As measured, bulk Ag (Fm-3m) has a band gap of 0 eV (a metal, no gap). With PBE+D3(BJ), we obtain for a (0001)-oriented surface of hcp silver (21.1 Å thick) a theoretical band gap of 0.00 eV.
Calculations on the (11-20) surface of InAlPSb (space group P3m1) (8.6 Å film) with DFT (PBE) yield a theoretical band gap of 1.21 eV.
With HSE06@PBE, we obtain for monoclinic Mg3Al2N4 (space group C2/c) a theoretical band gap of 4.14 eV.
Calculations on orthorhombic CoCu3 (space group Pmmm) with DFT (PBEsol) yield a theoretical band gap of 0.00 eV.
With PBE0@PBE, we obtain for Ge2STe (space group Cm) a theoretical band gap of 1.23 eV.
Calculations on cubic ordered AlSb0.25As0.75 (space group P-43m) with HSE06@PBE yield a theoretical band gap of 1.36 eV.
Calculations on tetragonal ordered Mg0.5Zn0.5Se (space group P-4m2) with DFT (PBEsol) yield a theoretical band gap of 1.75 eV.
Calculations on the (100) surface of In5P4As (space group Imm2) (8.5 Å film) with PBE+D3(BJ) yield a theoretical band gap of 1.12 eV.
Calculations on an isolated sheet of monoclinic aluminum chloride (space group C2/m) (number of layers: 1) with r2SCAN+D3(BJ) yield a theoretical band gap of 6.31 eV.
Calculations on a (100)-oriented surface of orthorhombic IrCu2Al3 (space group Cmmm) (6.3 Å thick) with DFT (PBEsol) yield a theoretical band gap of 0.00 eV.
With PW91, we obtain for orthorhombic InAg3O2 (space group Pmma) a theoretical band gap of 0.00 eV.
Calculations on a (100)-oriented surface of tetragonal RuCuAl4 (space group I422) (12.0 Å thick) with vdW-DF-cx yield a theoretical band gap of 0.00 eV.
Calculations on the (110) surface of Cs2BrI (space group P4/mmm) (15.5 Å film) with HSE06@PBE yield a theoretical band gap of 4.57 eV.
When bulk Mg2Ge (Fm-3m) is measured, the band gap is 0.57 eV (0 K, indirect). Calculations on a (111)-oriented surface of antifluorite magnesium germanide (space group Fm-3m) (11.1 Å thick) with HSE06@PBE yield a theoretical band gap of 0.96 eV.
With DFT (PBEsol), we obtain for a (010)-oriented surface of orthorhombic CoPtSi2 (space group Pmc21) (11.8 Å thick) a theoretical band gap of 0.00 eV.
Measurements on InGaP2 (alloy, F-43m) find a band gap of 1.9 eV (295 K). With DFT (PBEsol), we obtain for InGaP2 (space group P3m1) a theoretical band gap of 0.61 eV.
Calculations on monoclinic VP2O7 (space group P21) with HSE03 yield a theoretical band gap of 2.47 eV.
With HSEsol, we obtain for a (11-20)-oriented surface of rhombohedral ordered AlP0.5As0.5 (space group R3m) (9.9 Å thick) a theoretical band gap of 1.50 eV.
With DFT (PBE), we obtain for the (11-20) surface of B2NP (space group R3m) (8.7 Å film) a theoretical band gap of 0.19 eV.
With HSE06@PBE, we obtain for SnGeS2 (space group Pmc21) a theoretical band gap of 1.30 eV.
Calculations on the (11-20) surface of Y2ScAlN4 (space group R3m) (8.2 Å film) with HSE06 hybrid DFT yield a theoretical band gap of 1.56 eV.
Experiment gives BaZr0.5Ti0.5O3 (alloy, Pm-3m) a band gap of 3.3 eV (diffuse reflectance). With DFT (PBE), we obtain for tetragonal ordered BaZr0.5Ti0.5O3 (space group P4/mmm) a theoretical band gap of 2.18 eV.
With DFT (PBEsol), we obtain for trigonal Pb2SnS2Te (space group P3m1) (remark: doubtful: the gap is so narrow that the bands may be crossed or inverted) a theoretical band gap of 0.07 eV.
In experiments on ZrO2 (phase not stated), the band gap is 5.8 eV (gate oxide). With HSE06 hybrid DFT, we obtain for a (010)-oriented surface of orthorhombic zirconia (space group Pnma) (4.0 Å thick) a theoretical band gap of 6.14 eV.
In the lab, Si0.5Ge0.5 (alloy, amorphous) shows an optical gap of 1.45 eV (film, hydrogenated a-Si,Ge:H, about 50 at.% Ge, glow discharge, Tauc plot). Calculations on zinc-blende SiGe (space group F-43m) with LAK yield a theoretical band gap of 1.19 eV.
Calculations on Cd3Zn2S3Se2 (space group R3m) with DFT (PBE) yield a theoretical band gap of 1.18 eV.
With HSEsol, we obtain for orthorhombic TlGaSeS (space group Fmmm) a theoretical band gap of 0.89 eV.
Calculations on trigonal Co2Al (space group P-3m1) with DFT (PBEsol) yield a theoretical band gap of 0.00 eV.
With DFT (PBE), we obtain for a (11-20) film of GeTe (about 8 Å thick, with Sn for the outermost Ge) a theoretical band gap of 0.22 eV.
Calculations on rhombohedral ordered LiTa0.5Nb0.5O3 (space group R-3) with HSE06@PBE (remark: doubtful: the cells may differ in a second way, such as a distortion that only some of them made, so their differences needn't come from the stated change) yield a theoretical band gap of 4.81 eV.
With RPBE, we obtain for tetragonal ordered Sn0.25Si0.25Ge0.5 (space group P-4m2) (remark: doubtful: so small a gap may close between the k-points) a theoretical band gap of 0.07 eV.
With DFT (PBEsol), we obtain for a (100) thin film of ordered In0.5Ga0.5As (~12 Å thick ({11-20} of the parent hexagonal lattice)) a theoretical band gap of 0.90 eV.